First-principles data

As measured, PbSe0.5Te0.5 (alloy, Fm-3m) at ambient pressure has a band gap of 0.3 eV (300 K, optical gap). PBEsol predicts that Pb2SeTe (No. 166) (P = 1 GPa) has a calculated min. direct gap of 0.338 eV.
PBEsol predicts that AuInS2 (No. 156) has an average volume per atom of 24.2 Å³/atom.
vdW-DF2 predicts that Fe2Ni2Pd3Pt (No. 38) has a net magnetic moment μ of 1.15 Bohr magnetons per atom.
PBEsol gives Sb2Se5 (P21/c) an average volume per atom of 28.7 Å³/atom.
MACE-MPA-0 (machine-learned potential) gives CSi5 (No. 187) an average volume per atom of 17.0 Å³/atom.
MACE-MPA-0 (machine-learned potential) predicts that Ta5CrC6 (Cmmm) has a bulk modulus B of 352 GPa.
PBE predicts that technetium mononitride (No. 221) (P = 6 GPa) has a length of lattice vector a of 4.008 Å, a density of 8.661 g/cc, a mean nearest-neighbour (NN) spacing of 2.004 Å, a shortest Tc–neighbor distance in the first coordination shell of 2.004 Å, a longest Tc bond length in the first coordination shell of 2.004 Å and a ΔV/V of -1.747 %.
PBEsol predicts that O8SiSn2W (No. 160) has an average electron effective mass of 0.66 m₀.